rhombohedral ordered Sc0.5Ga0.5N (No. 166), +1% uniaxial strain along [0001] by r2SCAN meta-GGA => a 3.113 Å, length of lattice vector c 15.02 Å, ρ 5.639 g/cc, average distance from each atom to its closest neighbor 2.175 Å, shortest center-to-vertex distance in the Ga coordination polyhedron 2.159 Å, longest center-to-vertex distance in the Ga coordination polyhedron 2.159 Å
perovskite SrGeO3 by GAM => volume 12 A^3/atom; vs measured: SrGeO3 (C2/c): volume 15.91 Å³/atom (293 K, diffraction)